Calculated properties

Calculations on a (10$\bar{1}$0)-oriented surface of quartz (SiO$_{2}$) [P3$_{1}$21] (7.2-Å-thick slab) with r²SCAN yield an electron affinity of 4.87 eV. When SiO2 (phase not stated) is measured, the electron affinity is 0.9 eV.

With PBE, we obtain for a neutral Zn vacancy in O1 S3 Zn4 [P$\bar{4}$3m] (supercell size: 32 atoms, reference: pure elements) a formation energy of 3.74 eV.

Calculations on a neutral W vacancy (next to 4 Ge and 2 Si) in W2SiGe [Pmm2] (32-atom cell) with PBE yield a density of states within about 0.4 eV of the Fermi level of 0.450 states/eV per atom.

With PBE0@PBE, we obtain for the (110) surface of rock-salt BaS [Fm-3m] (11.4 Å film) an electron affinity of 1.46 eV. When BaS (cubic, Fm-3m) is measured, the electron affinity is 0.84 eV (800 K).

With PBE, we obtain for a neutral Al vacancy (site 2 of 3) in Al$_{2}$O$_{3}$ (aluminum oxide) [R$\bar{3}$] (periodic cell with 40 atoms) a net spin moment of the cell of 3 μB and a largest spin moment on one atom of 0.260 μB.

With PBEsol, we obtain for Ag2Al5 [R-3m] a density of states within about 0.4 eV of the Fermi level of 0.358 states/eV per atom.

Calculations on a (010)-oriented surface of Cd$_{2}$ZnTe$_{3}$ (cadmium zinc telluride) [Imm2] (13.5-Å-thick slab) with PET-MAD-S 1.6+D3(BJ) (machine-learned potential) yield a surface energy of 0.41 J/m2.

Calculations on a Sb-for-Se substitution in a sheet of Hf1 Se1 Te1 (14.3% Sb doping) with LDA yield a density of states within about 0.4 eV of the Fermi level of 0.221 states/eV per atom.

With LAK, we obtain for HfSiO4 [Pmmm] (remark: doubtful: it includes the strain energy of another functional's geometry) a formation energy of -3.08 eV/atom. In the lab, HfSiO4 (I41/amd) shows a formation enthalpy of -2050 kJ/mol (powder, 298 K, drop solution calorimetry).

With LAK, we obtain for neutral interstitial H in Cr1 H2 In1 O4 [Pm] (periodic cell with 32 atoms) a computed widest gap near the Fermi level of 2.259 eV and a computed gap between filled and empty levels of 0.000 eV.

With PBE+D3(BJ), we obtain for vacancy-ordered double perovskite Cs$_{2}$PbCl$_{6}$ a computed smallest direct gap of 1.536 eV.

Calculations on a (110)-oriented surface of zinc-blende Si$_{0.5}$Ge$_{0.5}$ (H-passivated thin film, t = 7.9 Å) with HSE06@PBE yield an electron affinity of 3.06 eV.

Calculations on neutral interstitial Li in Li$_{2}$CrO$_{4}$ (lithium chromium oxide) [Cmcm] (periodic cell with 28 atoms) with r2SCAN+rVV10 yield a net spin moment of the cell of 1 μB and a largest spin moment on one atom of 0.392 μB.

Calculations on BaPbRuSnO6 [I-4] with PBE (remark: doubtful: the cell and its end members may not have kept one structure) yield an energy of mixing from Pb2RuSnO6 and Ba2RuSnO6 in the I4/m structure of 4.209 meV/atom.

With PBE+D3(BJ), we obtain for a Br-for-Te substitution (next to 3 Hf) in Hf2 Se4 Te2 Ti1 [P3m1] (12.5% Br doping) (remark: doubtful) a density of states within about 0.4 eV of the Fermi level of 0.272 states/eV per atom.

Calculations on a neutral Te vacancy (next to 3 Hg and 1 Mg) in MgCd$_{2}$Hg$_{3}$Te$_{6}$ (magnesium cadmium mercury telluride) [P3m1] (periodic cell with 36 atoms) with r²SCAN yield a computed widest gap near the Fermi level of 0.628 eV and a computed gap between filled and empty levels of 0.628 eV.

Calculations on a Hg-for-Ga substitution (site 1 of 4) in ordered Al$_{0.5}$In$_{0.5}$GaNAs [Pmm2] (12.5% Hg doping) with PBEsol yield a density of states within about 0.4 eV of the Fermi level of 0.178 states/eV per atom.

Calculations on ferroelectric NaNO$_{2}$ with PBEsol yield a static dielectric constant of 5.0. Measurements on it find a static permittivity of 8 (single crystal, 300 K, largest value).

Calculations on the (100) surface of BiCuSeO [P4/nmm] (5.9 Å film) with HSEsol (remark: doubtful: the step to a band edge, which was taken from another method's bands, may not hold here) yield a work function of 4.40 eV.

Calculations on beta-Ge$_{3}$N$_{4}$ with BLYP (remark: doubtful: it includes the strain energy of another functional's geometry) yield a formation energy of 0.15 eV/atom. Measurements on Ge3N4 (phase not stated) find a formation enthalpy of -15.1 kcal/mol (298 K).

Calculations on a (10$\bar{1}$0)-oriented surface of ordered HgS$_{0.5}$Se$_{0.5}$ [P6$_{3}$mc] (3.8-Å-thick slab) with HSE06 yield a computed smallest direct gap of 1.318 eV.

Calculations on a (0001)-oriented surface of Cu$_{2}$ZrP$_{2}$ (copper zirconium phosphide) [P$\bar{3}$m1] (18.3-Å-thick slab) with MS2 (remark: doubtful: it includes the strain energy of another functional's geometry) yield a surface energy of 0.77 J/m2.

With r2SCAN+rVV10, we obtain for a (001)-oriented surface of orthorhombic Ti$_{3}$Sn (7.0-Å-thick slab) (remark: doubtful: it includes the strain energy of another functional's geometry) a surface energy of 1.99 J/m2.

With PBEsol, we obtain for Sr2HfTiO6 [I4/m] a formation energy of -3.39 eV/atom.